DFT results

Formula; Space group; System; Theory; Remark; Result; experiment
GaInAsSb; P3m1; +0.75% isotropic strain within the (0001) plane; PET-OMAD-S (machine-learned potential); -; volume per atom 28.7 Å³ per atom; -
CdAlGaS4; I-4; (110) biaxial strain, ε∥ = -3%, ε⊥ = 0; mBJ; -; me* 0.33 mₑ; -
titanium orthosilicate; F-43m; lattice fixed to that of GeSiO4; r2SCAN; doubtful; harmonic mean of the directional hole effective masses 1.591 mₑ; -
hafnium oxide; P3121; sheared by +1.5% between the [11-20] and [1-100] axes; PBEsol; -; me* 0.61 mₑ; -
In4P2AsSb; Pm; -; PET-OMat-S+D3(BJ) (machine-learned potential); -; lowest ω_opt(Γ) (< 0 if imaginary) 27.75 cm-1; -
antimony; P63/mmc; -; rev-vdW-DF2; -; volume per atom 27.1 Å³ per atom; volume = 25.11 Å³/atom (diffraction)
Sc2InAlN4; C2/m; -; PBE; -; volume per atom 11.1 Å³ per atom; -
SnTiN2; R-3m; -; LDA; -; "mean density of states in a window of roughly ±0.2 eV centred on EF 0.176 states/eV per atom; average Fermi velocity 2.732 10⁵ m/s"; -
CoCuAl4; P4/mmm; -; MACE-MPA-0 (machine-learned potential); -; volume per atom 15.5 Å³ per atom; -
In2GaAsSb2; Pmn21; -; PBEsol; -; calculated E_gap 0.00 eV; -
barium manganese fluoride; Cmc21; lattice fixed to that of BaCuF4; PBE; -; maximum site-projected spin moment 4.549 Bohr magnetons; unstrained BaMnF4 (Cmc21): ordered moment = 4.8 μB (for Mn, neutron diffraction)
TlTaO4; Cmc21; -; SCAN; doubtful: it includes the strain energy of another functional's geometry; ΔHf -2.08 eV per atom; -